Calculated properties

r²SCAN+D3(BJ) predicts that a C dopant on a N site (C_N) (site 2 of 8) in indium aluminum nitride (InAl7N8) (space group Pm) (on 1 of 16 sublattice sites) (remark: doubtful: the moment doesn't fit the electron count, so bands are partly filled on this k-mesh) has a net magnetic moment of the simulation cell (spin only) of 0.875 μ_B and a maximum spin magnetic moment on a single atom of 0.439 μ_B.

r2SCAN gives the silicon (0 0 1) surface (space group C2/m) (slab thickness 12.5 Å, H-passivated) a computed min. direct gap of 0.926 eV. When bulk Si (diamond structure, Fd-3m) is measured, the smallest direct gap is 3.35 eV (at Gamma point).

HSE06 predicts that a (1 1 0) slab of zirconium titanium niobium nitride (ZrTi2Nb2N5) (space group I4mm) (4.4 Å thick film) has a workfunction of 2.4 eV.

rMS-RPBEl predicts that the (010) surface of La5Ag4 (space group C2/m) (8.0 Å film) (remark: doubtful: it includes the strain energy of another functional's geometry) has a specific surface energy of 0.7 J/m^2.

OFR2 predicts that a neutral Mg vacancy (next to 10 Mg and 2 Nb) in Mg14NbBi (space group P-6m2) (48-atom cell, from the pure elements) (remark: doubtful: it includes the strain energy of another functional's geometry) has a defect formation energy of 1.4 eV.

HSE06 predicts that a sheet of Fe2Ga2S5 (space group P63/mmc) (1 layer) (remark: not the ground state; doubtful) has an electron affinity (EA) of 3.6 eV.

optB88-vdW gives a neutral vacancy on the Sb sublattice (V_Sb) (site 1 of 7) in indium gallium antimonide (In6GaSb7) (space group P1) (28-atom cell, μi = μi(pure element)) (remark: doubtful: it includes the strain energy of another functional's geometry) a defect formation energy of 1.6 eV.

HSE06+D3(BJ) gives a neutral O interstitial in W2S3Se (space group Imm2) (24-atom cell) a computed largest energy gap near the Fermi level of 0.955 eV and a computed energy separation between the highest filled and lowest empty states of 0.955 eV.

LDA predicts that double perovskite Sr2AlTaO6 (space group Fm-3m) has a computed largest energy gap near the Fermi level of 3.483 eV and a computed energy separation between the highest filled and lowest empty states of 3.483 eV.

PBEsol predicts that Ag2CdGeS4 (space group I-42m) has a computed largest energy gap near the Fermi level of 0.421 eV and a computed energy separation between the highest filled and lowest empty states of 0.421 eV. In the lab, Ag2CdGeS4 (Pna21) shows a band gap of 2.32 eV (UV/vis/NIR diffuse reflectance).

HSE06 predicts that Zn substituting for Mg in MgZrPtPd (space group F-43m) (1 in 8) has a substitution energy of 0.3 eV.

r2SCAN predicts that a Cr dopant on a Mn site (Cr_Mn) in Ta-Mn-Rh compound TaMn4Rh (space group F-43m) (on 1 of 16 sublattice sites) has a substitution energy of -0.1 eV.

r2SCAN predicts that a (1 1 0) slab of barium palladium zinc antimonide (BaPdZnSb2) (space group P4/nmm) (4.8 Å thick film) (remark: doubtful: it includes the strain energy of another functional's geometry) has a specific surface energy of 0.6 J/m^2.

HISS predicts that Ge8S3Se3Te2 (space group Cm) has a computed min. direct gap of 1.693 eV.

SevenNet-l3i5 (machine-learned potential) gives magnesium lanthanum palladium germanide (MgLaPd2Ge2) (space group P-3m1) (remark: without LO-TO splitting) a maximum zone-center phonon frequency (no LO-TO splitting) of 223 cm^-1.

PBEsol predicts that the neutral Cu self-interstitial (Cu_i) in nickel silver copper oxide (NiAg2CuO4) (space group P2/m) (32-atom supercell) (remark: doubtful: this method may have relaxed the cell to another structure than the given one) has an average DOS within approximately ±0.4 eV of the Fermi level of 0.496 states/eV per atom, a near-EF spin polarization of -1.57 %, a net magnetic moment of the simulation cell (spin only) of 1.27 μ_B and a maximum spin magnetic moment on a single atom of 0.266 μ_B.

PBEsol predicts that a (1 1 0) slab of Mg-Zr-Rh compound Mg2ZrRh (space group P4mm) (9.2 Å thick film) has a workfunction of 3.9 eV.

r²SCAN+SOC gives a neutral vacancy on the In sublattice (V_In) (12-fold site) in Ba-Pt-In compound BaPt4In6 (space group P-6m2) (33-atom supercell) an average DOS within approximately ±0.4 eV of the Fermi level of 0.386 states/eV per atom.

PBEsol predicts that the (100) surface of Y2Pd2In (space group P4/mbm) (11.5 Å film) has a workfunction of 3.3 eV.

PBEsol gives CoNiAs (space group Pnma) a lowest Γ-point phonon frequency excluding acoustic modes (imaginary reported as negative) of 94.24 cm^-1.

HISS predicts that a (0 1 0) slab of rubidium lithium vanadium sulfide (Rb2LiVS4) (space group Fddd) (16.3 Å thick film) has an electron affinity (EA) of 3.4 eV.

r2SCAN predicts that the (010) surface of Ni5Ge (space group Cmmm) (10.4 Å film) (remark: doubtful) has a workfunction of 4.9 eV.

r²SCAN+SOC gives the Ta-Rh compound Ta2Rh3 (space group Fdd2) a formation energy per atom of -0.5 eV atom⁻¹.

r²SCAN+SOC gives C substituting for N in V3Ga2N (space group P4132) (1 in 4) an average DOS within approximately ±0.4 eV of the Fermi level of 0.554 states/eV per atom.

r2SCAN predicts that a Hf dopant on a Ti site (Hf_Ti) in titanium telluride (Ti2Te) (space group I4/mmm) (on 1 of 18 sublattice sites) has a substitution energy of 0.4 eV.

r²SCAN+rVV10 gives a 2D sheet of silver cobalt chloride (AgCoCl3) (space group Cmc2_1) (1 layer thick) (remark: not the ground state) an electron affinity (EA) of 5.2 eV.

r2SCAN gives orthorhombic perovskite potassium niobate an electron effective mass of 0.53 m_e.

HSE06+D3(BJ) predicts that a neutral S-on-W antisite in WMoSSe3 (space group P21/m) (24-atom cell, from the pure elements) (remark: doubtful: it includes the strain energy of another functional's geometry) has a defect formation energy of 5.6 eV.

r2SCAN predicts that a Si dopant on a Ga site (Si_Ga) (3-fold site) in Sr-Ga compound SrGa6 (space group P4/mmm) (on 1 of 24 sublattice sites) has a lattice parameter a of 4.345 Å, a lattice parameter c of 7.710 Å, a mean dopant-site bond length (CN = 3) of 2.483 Å and a change in average atomic volume of -0.378 %.

EAM (force field) predicts that a (1 1 0) slab of Zr-Ti-Ni compound Zr2TiNi (space group P4mm) (4.4 Å thick film) has a specific surface energy of 1.7 J/m^2.

PET-OMAD-S (machine-learned potential) predicts that zinc platinum silicide (Zn2Pt3Si) (space group R-3m) has an incompressibility of 182 GPa.

HISS gives a (1 0 0) slab of rubidium sodium nickel oxide (RbNa2NiO2) (space group I4/mmm) (4.6 Å thick film) (remark: doubtful: this k-mesh is coarse for a metal) an electron affinity (EA) of 1.5 eV.